Calculated properties

r2SCANh run on tetragonal La4O24Pb4Ti7 [I4/mmm, no. 139] (remark: without LO-TO splitting) finished: top zone-centre optical mode = 907 1/cm
DFT (r2SCAN) run on rhombohedral C2Li4LuO4Sc3 [R-3m, no. 166] (remark: without LO-TO splitting) finished: top zone-centre optical mode = 709 1/cm
HSEsol run on orthorhombic AgAu4ClI4 [I212121, no. 24] (remark: without LO-TO splitting) finished: top zone-centre optical mode = 314 1/cm
DFT (r2SCAN) run on hexagonal AsLiO4Sr [P63, no. 173] (remark: without LO-TO splitting) finished: top zone-centre optical mode = 909 1/cm
r2SCAN+U run on Na3Li3Fe3(PO4)4 [I213] (remark: without LO-TO splitting) finished: top zone-centre optical mode = 1136 1/cm
DFT (r2SCAN) run on monoclinic barium selenite [Cc, no. 9] (remark: without LO-TO splitting) finished: top zone-centre optical mode = 787 1/cm
hybrid DFT (HSE06) run on rhombohedral Ge2O3 [R-3c, no. 167] (remark: without LO-TO splitting) finished: top zone-centre optical mode = 964 1/cm
hybrid DFT (HSE06) run on rhombohedral AgN3Nb2O3Th [R3, no. 146] (remark: without LO-TO splitting) finished: top zone-centre optical mode = 948 1/cm
DFT (r2SCAN) run on monoclinic O5SrTi2 [C2, no. 5] (remark: without LO-TO splitting) finished: top zone-centre optical mode = 760 1/cm
DFT (r2SCAN) run on monoclinic B4O9Sc2 [C2, no. 5] (remark: without LO-TO splitting) finished: top zone-centre optical mode = 1425 1/cm
r2SCANh run on TiGeO3 [R-3] (remark: without LO-TO splitting) finished: top zone-centre optical mode = 713 1/cm
r2SCAN+D4 run on Bi4As4O11S [Pc] (remark: without LO-TO splitting) finished: top zone-centre optical mode = 741 1/cm
r2SCAN+U run on tetragonal Mn2O6Ti [P42/mnm, no. 136] (remark: without LO-TO splitting) finished: top zone-centre optical mode = 800 1/cm
hybrid DFT (HSE06) run on rock-salt cadmium sulphide (remark: without LO-TO splitting) finished: top zone-centre optical mode = 127 1/cm; vs experimental value: CdS (F-43m): highest zone-centre phonon = 246 cm⁻¹ (film, 4.1 nm, 100 K, in situ resonant Raman)
DFT (r2SCAN) run on SmY2Ta3O12 [C2/c] (remark: without LO-TO splitting) finished: top zone-centre optical mode = 826 1/cm
HSEsol run on rhombohedral AuMg3RbTe4 [R-3m, no. 166] (remark: without LO-TO splitting) finished: top zone-centre optical mode = 286 1/cm